BMg3N3 [#123], +1.5% isotropic strain within the (100) plane by WC => volume per atom 11.2 Å^3/atom; vs measured: unstrained BMg3N3 (P63/mmc): volume = 12.46 Å³/atom (diffraction)
Si2Ti2Zr [#127], [001] axis strained uniaxially by -2% by r2SCAN => electronic DOS in a window of about ±0.2 eV centered on the Fermi energy 0.736 states/eV per atom, energy difference ΔE with respect to the unstrained lattice 3.113 meV atom⁻¹, uniaxial stress σ (positive in tension) -3.069 GPa